formula  space group  system  method  remark  result  experimental value
AlN₆SiTi₃  P2₁/m  -  DFT-r2SCAN  -  calculated band-gap energy 0.00 eV  -
Pb₃₁Se₃₂Te  P1  -  HSEsol  -  calculated band-gap energy 0.49 eV  -
Au₄Si₂Sm  Cmmm  -  DFT-r2SCAN  -  specific surface energy of the easiest face in its most favourable termination 0.94 J/m²; work function of the most stable termination of the lowest-energy surface 4.38 eV; Si fraction of the lowest-energy surface in top view 24 %  -
K2PdSi5S12  I4/mcm  -  DFT-r2SCAN  -  compression modulus 15 GPa  -
ordered GeTe₀.₈₇₅Se₀.₁₂₅  R3m  -  r²SCAN+rVV10  -  theoretical density 6.02 g/cm³; ΔE vs. competing phases 37 meV atom⁻¹; atomization energy per atom 3.35 eV atom⁻¹  -
IrLa₃O₆  R3̄  -  DFT-HSE06  -  calculated smallest valence-to-conduction band separation at the same k-point 3.43 eV; calculated SOC-corrected band gap 3.13 eV; theoretical density 7.61 g/cm³; ΔE vs. competing phases 61 meV atom⁻¹  -
Mo₂Si₆V  Immm  (211)-oriented surface  DFT-r2SCAN  -  E_vac − EF 4.20 eV  -
In₇Pd₆Rh₂Zn  P4/mmm  -  r²SCAN+rVV10  -  net spin moment 0.00 Bohr magnetons per atom  -
Cs2Cu2MgI6  P21/m  -  r²SCAN+rVV10  -  modulus of elasticity in shear 5 GPa; Young's modulus E 14 GPa  -
CaMgO₂  R3̄m  -  DFT-HSE06  -  calculated band-gap energy 6.09 eV  -
RbGa3F8  P-1  -  r²SCAN+rVV10  -  enthalpy of formation -2.73 eV atom⁻¹  -
Nd4Cu3Sb8  P-42m  -  DFT-r2SCAN  4f moments left out  net spin moment 0.00 Bohr magnetons per atom  -
Ag16Ga8AlB7O32  I-4  (103) surface  DFT-r2SCAN  may be polar  E_surf 1.08 J/m²  -
Ge₂Na₃ScSe₆  P3̄1c  -  r²SCAN+rVV10  -  volume 24.7 Å³ per atom  -
Ca4LaV3O13  P21/m  element: O  r²SCAN+U  -  surface oxygen vacancy formation energy 4.96 eV  -
ThNi2P2  Pnma  -  DFT-r2SCAN  -  volume 15.8 Å³ per atom  -
Ni₂YZn₃  P6/mmm  -  RPBE  −1.00 eV and −0.58 eV on other faces  RPBE-calculated nitrogen adsorption energy ΔE_N* -0.71 eV  -
NbPdTa₁₀  Cmmm  -  DFT-r2SCAN  -  enthalpy of formation -0.06 eV atom⁻¹  -
Gd7Cu16UO32  P2  -  r²SCAN+U  -  volume 11.2 Å³ per atom  -
LuZr2Pt3Sn2Bi  Imm2  (010) surface  DFT-r2SCAN  -  E_surf 1.66 J/m²  -
GaO₄P  I4̄  -  DFT-HSE06  -  calculated band-gap energy 6.81 eV  GaO4P (P3121): band gap = 7.1 eV
As₄B₂BeSi  I4̄  -  DFT-HSE06  -  calculated band-gap energy 1.43 eV  -
Lu₁₄O₄₇Si₁₄  Cm  -  DFT-r2SCAN  -  net spin moment 0.00 Bohr magnetons per atom  -
Y5ZnSn3  P63/mcm  -  DFT-r2SCAN  -  volume 26.5 Å³ per atom  -
As₂IrLa₂  P6₃/mmc  -  r²SCAN+rVV10  -  modulus of elasticity in shear 35 GPa; Young's modulus E 95 GPa  -
AlC₂TaZr₂  P6₃/mmc  (202̄1)-oriented surface  DFT-r2SCAN  -  E_surf 2.02 J/m²  -
F₈PdSn  P1̄  -  DFT-HSE06  -  calculated smallest valence-to-conduction band separation at the same k-point 3.59 eV; calculated SOC-corrected band gap 3.52 eV  -
Cd₃Hf₄N₂Pb  P3̄m1  -  DFT (LDA)  -  enthalpy of formation -0.91 eV atom⁻¹  -
CuMnO₄P  Cmcm  -  r²SCAN+U  -  maximum atomic magnetic moment μ_max 4.29 μB; saturation magnetization 0.00 T; energy of the lowest non-ferromagnetic order relative to the ferromagnetic state -13 meV per magnetic atom  -
pyrochlore Y2Ge2O7  Fd-3m  -  DFT-PBEsol  -  modulus of elasticity in shear 119 GPa; Young's modulus E 298 GPa  -
AgLu₁₁O₂₈Ta₄  P1  no spin  r²SCANh  -  theoretical density 9.58 g/cm³  -
CaO  P6₃/mmc  -  DFT-r2SCAN  -  net spin moment 0.00 Bohr magnetons per atom  -